{"compound": "Bi2 Ga1 In1 O6", "space_group": "P6̄m2", "method": "SevenNet-0 (machine-learned potential)", "Voigt–Reuss–Hill shear modulus [GPa]": 38.07, "modulus of elasticity (Hill average) [GPa]": 104.6, "c11 [GPa]": 171.2, "c12 [GPa]": 121.5, "c13 [GPa]": 118.7, "c33 [GPa]": 189.6}
{"compound": "Fe2PtPd", "space_group": "Pmmm", "method": "MACE-MPA-0 (machine-learned potential)", "Voigt–Reuss–Hill shear modulus [GPa]": 80.54, "modulus of elasticity (Hill average) [GPa]": 211.3}
{"compound": "Al4 Nb1 Ti3", "space_group": "P4/mmm", "method": "PET-OMAD-S (machine-learned potential)", "Voigt–Reuss–Hill shear modulus [GPa]": 64.75, "modulus of elasticity (Hill average) [GPa]": 163.1}
{"compound": "In4 S1 Se3", "space_group": "P3m1", "system": "P3m1-ordered, unlike-pair fraction 0%", "method": "PET-OMat-S+D3(BJ) (machine-learned potential)", "Voigt–Reuss–Hill shear modulus [GPa]": 14.65, "modulus of elasticity (Hill average) [GPa]": 37.40, "c11 [GPa]": 65.31, "c12 [GPa]": 23.23, "c13 [GPa]": 13.33, "c33 [GPa]": 35.26}
{"compound": "Hf1 N4 Ti2 V1", "space_group": "P2/m", "method": "PET-OMat-S (machine-learned potential)", "Voigt–Reuss–Hill shear modulus [GPa]": 146.2, "modulus of elasticity (Hill average) [GPa]": 369.2, "isotropic Poisson ratio (VRH)": 0.263, "polycrystalline longitudinal sound velocity [km/s]": 7.582, "transverse wave speed cT in a polycrystalline solid [km/s]": 4.301, "Debye characteristic temperature from elastic data [K]": 660.6}
{"compound": "As1 In4 P3", "space_group": "P3m1", "method": "GFN1-xTB (tight binding)", "Voigt–Reuss–Hill shear modulus [GPa]": 21.75, "modulus of elasticity (Hill average) [GPa]": 58.57, "c11 [GPa]": 93.89, "c12 [GPa]": 50.84, "c13 [GPa]": 41.72, "c33 [GPa]": 118.0}
{"compound": "α-germanium(II) telluride", "space_group": "R3m", "method": "DFT-LDA", "Voigt–Reuss–Hill shear modulus [GPa]": 34.95, "modulus of elasticity (Hill average) [GPa]": 84.50, "c11 [GPa]": 113.3, "c12 [GPa]": 20.70, "c13 [GPa]": 29.08, "measured": "shear modulus 20 GPa (resonant ultrasound spectroscopy at room temperature), Young's modulus 50.9 GPa (resonant ultrasound spectroscopy at room temperature)"}
{"compound": "boron nitride", "space_group": "F4̄3m", "method": "GGA-PBE", "Voigt–Reuss–Hill shear modulus [GPa]": 381.6, "modulus of elasticity (Hill average) [GPa]": 852.7, "c11 [GPa]": 779.5, "c12 [GPa]": 167.5, "c44 [GPa]": 442.2, "measured": "shear modulus 409 GPa (cubic, isotropic average), Young's modulus 909.05 GPa (cubic, 298 K, isotropic aggregate average from single-crystal elastic constants), C11 820 GPa (cubic, 298 K), C12 190 GPa, C44 480 GPa"}